r²SCAN+rVV10 gives PbTi₃C (Pm-3m) (no spin) a formation enthalpy of -0.53 eV/atom.

r²SCAN gives Zn₁₆SbS₁₅ (I-43m) a formation enthalpy of -0.87 eV/atom.

r²SCAN gives GaIr₂Lu₂ (Immm) a formation enthalpy of -0.98 eV/atom.

r²SCAN+rVV10 predicts that Ti3SnB (Pm-3m) has a formation enthalpy of -0.55 eV/atom.

r²SCANh gives wurtzite gallium nitride (P6₃mc) a formation enthalpy of -0.68 eV/atom. Experimentally, it has a formation enthalpy of -160 kJ/mol (298 K, thermochemical tables).

r²SCAN+rVV10 gives Sc3GaO (Pm-3m) a formation enthalpy of -1.67 eV/atom.

r²SCAN+rVV10 gives In₂RhBa (Cmcm) a formation enthalpy of -0.59 eV/atom.

r²SCAN predicts that thallium(I) orthoborate (Tl₃BO₃) (P6₃/m) has a formation enthalpy of -1.45 eV/atom.

r²SCAN+rVV10 gives AlYCl (P-3m1) a formation enthalpy of -1.42 eV/atom.

r²SCAN gives GaAu₂Sc (Fm-3m) a formation enthalpy of -0.63 eV/atom.

r²SCAN+rVV10 predicts that La₂SbTe (P4/mmm) has a formation enthalpy of -1.72 eV/atom.

r²SCAN+rVV10 gives β-vanadium pentoxide (P2₁/m) a formation enthalpy of -2.49 eV/atom. In the lab, V2O5 (Pmmn) shows a formation enthalpy of -373 kcal/mol (298 K).

r²SCAN+rVV10 predicts that BaAlSiH (P3m1) has a formation enthalpy of -0.56 eV/atom.

r²SCAN+rVV10 predicts that SrGaGeH (P3m1) has a formation enthalpy of -0.61 eV/atom.

r²SCAN+rVV10 gives D022 titanium trialuminide (I4/mmm) a formation enthalpy of -0.43 eV/atom. When TiAl3 (I4/mmm) is measured, the formation enthalpy is -142.3 kJ/mol (γ).

r²SCAN+rVV10 gives Os₃ScB₄ (Cmcm) a formation enthalpy of -0.49 eV/atom.

r²SCAN gives Ga₃Co (P4₂/mnm) (no spin) a formation enthalpy of -0.18 eV/atom. Experimentally, Ga3Co (P42/mnm) has a formation enthalpy of -117.6 kJ/mol (powder, 298 K, direct synthesis calorimetry).

r²SCAN predicts that Zn₁₆TeS₁₅ (I-43m) has a formation enthalpy of -0.94 eV/atom.

r²SCAN+rVV10 predicts that OsTa₂B₂ (P4/mnc) has a formation enthalpy of -0.72 eV/atom.